Calculated properties

| crystal | space group | lab value | functional | remark | mean atomic volume [Å³/atom] |
|---|---|---|---|---|---|
| SbTeSe | C2/m, #12 | - | PBEsol | - | 29 |
| NdAlSi₂ | P3̄m1, #164 | - | r2SCAN | - | 21 |
| Mg₄IrRh₃ | R3̄m, #166 | - | r2SCAN | - | 15 |
| Zn4S3Se | Cm | - | SevenNet-0 (machine-learned potential) | - | 21 |
| CeSi | Pnma, #62 | volume 24.42 Å³/atom (diffraction) | PBEsol | - | 22 |
| BaSn₂Te₃ | Pmc2₁, #26 | - | HSE06 | - | 36 |
| Ag₂Cu₂TeO₆ | C2/m, #12 | - | r2SCAN | not the ground state | 14 |
| CuZnOS | P3m1, #156 | - | LDA | - | 14 |
| La5Ag4Cu | P4/mmm | - | PET-MAD-S 1.6 (machine-learned potential) | - | 27 |
| Cs₂NaScH₆ | Fm3̄m, #225 | - | PBEsol | - | 17 |
| Sr₃Au₆Zn₃Al₂Ga | F222, #22 | - | PBEsol | - | 21 |
| Nb₁₂Fe₂PdRu | Fm3̄, #202 | - | SevenNet-l3i5 (machine-learned potential) | - | 17 |
| Nb₃Se | Pm3̄n, #223 | - | GFN1-xTB (tight binding) | - | 19 |
| HfTiTa₂Ge₂ | I4mm, #107 | - | PET-OMat-S (machine-learned potential) | - | 18 |
| MgAg2SnSe4 | I-42m | - | SevenNet-l3i5 (machine-learned potential) | - | 28 |
| Y3Ni2Au2 | P-1 | - | PBEsol | - | 20 |
| Y₈Ti | I4/mmm, #139 | - | PET-MAD-S 1.6 (machine-learned potential) | - | 31 |
| MgHfPtZn | F4̄3m, #216 | - | PBEsol | - | 17 |
| KNi2Sb2P2 | Immm | - | MACE-MPA-0 (machine-learned potential) | - | 23 |
| Y3Pd4Ga4 | Immm | - | r2SCAN | - | 19 |
| Cu₄InSn₂Bi | Pmm2, #25 | - | vdW-DF-cx | - | 19 |
| RbHgBiBr₆ | P312, #149 | - | HSE06 | - | 40 |
| SrAgAl₆ | P4/mmm, #123 | - | rMS-RPBEl | - | 21 |
| CrCoP | Pnma, #62 | - | PBEsol | - | 11 |
| Ge₂SnSi₂C₃ | P1, #1 | - | PBEsol | - | 14 |
| MnP-type WP | Pnma, #62 | volume 14.39 Å³/atom (diffraction) | PET-OMat-S (machine-learned potential) | - | 15 |
| CaRhSb₂ | P4/nmm, #129 | - | PET-OMAD-S (machine-learned potential) | - | 23 |
| Nb₃V₅Pd | Imm2, #44 | - | r2SCAN | - | 15 |
| Hf4Co2Ni2Si5Ge3 | Cm | - | r2SCAN | - | 14 |
| Ba4Cu3 | C2/m | - | HSE06 | - | 40 |
| Ba₂Sr₄Bi₃O₂ | I4/mmm, #139 | - | PBEsol | - | 32 |
| AgBiW₂O₈ | C2/m, #12 | - | MACE-MPA-0 (machine-learned potential) | - | 14 |